Benchmark for β-PbO2 (P42/mnm)

Density
- calculated, HSE06+D3: 9.76 g/cm³
- calculated, PBEsol: 9.307 g/cm³
- calculated, rev-vdW-DF2: 9.09 g/cm³
- calculated, r2SCAN+U+rVV10: 9.49 g/cm³
- calculated, HSE06: 9.55 g/cm³
- calculated, r2SCAN+U: 9.39 g/cm³
- calculated, r2SCAN+rVV10: 9.49 g/cm³
- calculated, r2SCAN: 9.387 g/cm³
- calculated, PBE: 8.926 g/cm³
- lab: 9.375 g/cm³ (plattnerite, given as specific gravity)
- lab: 9.643 g/cm³ (plattnerite (tetragonal, C4))

Formation energy
- calculated, PBE: -0.792 eV/atom
- calculated, PBE0: -0.77 eV/atom
- calculated, B3LYP: -0.802 eV/atom
- calculated, HSE06: -0.747 eV/atom
- calculated, HSEsol: -0.829 eV/atom
- calculated, SevenNet-l3i5 (machine-learned potential): -0.826 eV/atom
- calculated, BEEF-vdW: -0.796 eV/atom
- calculated, r2SCANh: -0.927 eV/atom
- calculated, the RPA on formation and cohesion (on r2SCAN's orbitals): -0.94 eV/atom
- calculated, revPBE: -0.649 eV/atom
- calculated, LDA: -1.153 eV/atom
- calculated, RPBE: -0.646 eV/atom
- calculated, r2SCAN+U+rVV10: -1.061 eV/atom
- calculated, r2SCAN: -0.964 eV/atom
- lab: -277 kJ/mol, or -0.957 eV/atom (formation enthalpy, tetragonal)

Volume
- calculated, PET-OMAD-S (machine-learned potential): 14.31 Å³/atom
- calculated, r2SCAN+D4: 14 Å³/atom
- calculated, PBE: 14.83 Å³/atom
- calculated, LDA: 13.77 Å³/atom
- calculated, SevenNet-0 (machine-learned potential): 14.77 Å³/atom
- calculated, PBEsol: 14.22 Å³/atom
- calculated, HSE06: 13.86 Å³/atom
- calculated, HISS: 13.41 Å³/atom
- calculated, PBE0: 13.85 Å³/atom
- calculated, rev-vdW-DF2: 14.57 Å³/atom
- calculated, revPBE: 15.16 Å³/atom
- calculated, WC: 14.77 Å³/atom
- calculated, r2SCAN+D3(BJ): 14.06 Å³/atom
- calculated, SCAN+rVV10: 14 Å³/atom
- lab: 13.88 Å³/atom (diffraction)
- lab: 13.87 Å³/atom (diffraction)
- lab: 13.88 Å³/atom (diffraction)